DFT results

According to DFT (PBE), zirconium at the titanium position (ZrTi) (site 2 of 2) in HfTi$_3$N$_4$ in Cmmm (+1% biaxial strain in the (001) plane (cubic {110}), 16.7% Zr substitution) has a density of electronic states g(E) within roughly 0.4 eV on either side of the Fermi level of 0.403 states/eV per atom.
At the DFT (PBE) level, Co substituting for Fe in marcasite-type FeSe2 in Pnnm (1 in 8) (remark: doubtful) shows a total spin magnetic moment of the cell of 1 Bohr magnetons and a highest spin moment of any atom of 0.506 Bohr magnetons.
According to HSE06@PBE, a (11$\bar{2}$0)-oriented surface of Li$_4$CdP$_2$ in R$\bar{3}$m (film thickness 10.9 Å) has a calculated minimum direct energy gap of 1.552 eV.
According to rev-vdW-DF2, a two-dimensional structure of Sb$_2$SeTe$_2$ in R3m (2-layer slab) (remark: doubtful) has a conduction band minimum below the vacuum level of 4.40 eV.
At the MS2 level, Cd$_2$AsI in R3m (remark: doubtful: so small a gap may close between the k-points) shows a calculated bandgap of 0.05 eV.
According to DFT (LDA), indium monotelluride (InTe) in R3m ((0001) biaxial strain, ε$_∥$ = +1.2%) has a calculated HOMO-LUMO energy gap ΔE$_{HL}$ of 0.060 eV.
According to DFT (PBEsol), the (11-20) surface of HfNbC2 in R-3m (8.0 Å film) has a workfunction of 3.74 eV.
According to DFT (PBE), a (11$\bar{2}$0)-oriented surface of LuScNi$_2$Sb$_2$ in R3m (film thickness 4.3 Å) has a conduction band minimum below the vacuum level of 3.23 eV.
At the rev-vdW-DF2 level, a two-dimensional structure of InGa$_5$Te$_6$ in Cm (1 monolayer) shows an ionization potential (IP) of 5.13 eV.
According to rev-vdW-DF2, a sheet of alpha-GeSe in Pnma (1 layer) has an ionization potential (IP) of 4.69 eV. As measured, GeSe (orthorhombic (GeS-type, Pnma)) has an ionisation energy of 5.47 eV (photoemission).
According to rev-vdW-DF2, a two-dimensional structure of WMoO$_6$ in Amm2 (2-layer slab) has a nearest-neighbor distance averaged over all atoms of 1.810 angstrom, a thickness t measured between outermost atomic centres of 13.64 angstrom and an average interlayer spacing of 7.255 angstrom.
According to PW91, a (100)-oriented surface of FeB-type titanium monosilicide in Pnma (film thickness 12.9 Å) (remark: doubtful: it includes the strain energy of another functional's geometry) has a surface energy per unit area of 2.46 J/m2.
According to DFT (r2SCAN), zirconium at the niobium position (ZrNb) in NbWMo in P3m1 (site fraction 1/9) has a cell parameter a of 4.530 angstrom, a c-axis length of 2.784 angstrom, an average distance from the impurity site to the 8 nearest atoms of 2.813 angstrom and a lattice volume change on a per-atom basis of 0.620 %.
At the optB88-vdW level, a (100)-oriented surface of hafnium oxide (HfO$_2$) in P4$_2$/nmc (film thickness 9.0 Å) (remark: doubtful: it includes the strain energy of another functional's geometry) shows a surface energy per unit area of 1.83 J/m2.
According to DFT (PBEsol), a two-dimensional structure of Sc$_4$Sb$_4$Se$_8$Te$_3$S (remark: doubtful: the cell and its end members may not have kept one structure) has a mixing energy relative to isostructural ScSbSe$_2$Te and ScSbSe$_2$S sheets of -1.301 meV atom⁻¹.
According to MACE-MPA-0 (machine-learned potential), Ti$_2$TaNbO$_8$ in Immm has a volume per atom of 11.5 A^3/atom.
According to DFT (PBE), a (110)-oriented surface of zirconium disilicide (ZrSi$_2$) in Fddd (film thickness 4.4 Å) has a density of electronic states g(E) within roughly 0.2 eV on either side of the Fermi level of 0.430 states/eV per atom.
At the B3LYP level, a sheet of BiSbN2F2 in C2/c (2 layers) shows an ionization potential (IP) of 7.41 eV.
At the r²SCAN+D3(BJ) level, bismuth at the germanium position (BiGe) in GeSiC$_2$ in P$\bar{6}$m2 (site fraction 1/9) shows a total spin magnetic moment of the cell of 1 Bohr magnetons and a highest spin moment of any atom of 0.106 Bohr magnetons.
At the DFT (PBE) level, IrFe$_2$Ni in P4/mmm shows a highest spin moment of any atom of 2.726 Bohr magnetons.
At the optB88-vdW level, PbSnTe$_3$ in R3m (remark: doubtful: it includes the strain energy of another functional's geometry) shows a formation enthalpy of -0.21 eV per atom.
According to DFT (LDA), the (110) surface of MnFeNi2 in Pmmm (6.0 Å film) (remark: not the ground state) has a workfunction of 4.81 eV.
At the DFT (PBEsol) level, a (001)-oriented surface of AuAg$_3$ in Pmmn (film thickness 10.0 Å) shows a calculated bandgap of 0.00 eV.
According to DFT (PBEsol), a (11$\bar{2}$0)-oriented surface of Sn$_2$GeSeTe$_2$ in P3m1 (film thickness 8.5 Å) has a calculated bandgap of 0.54 eV.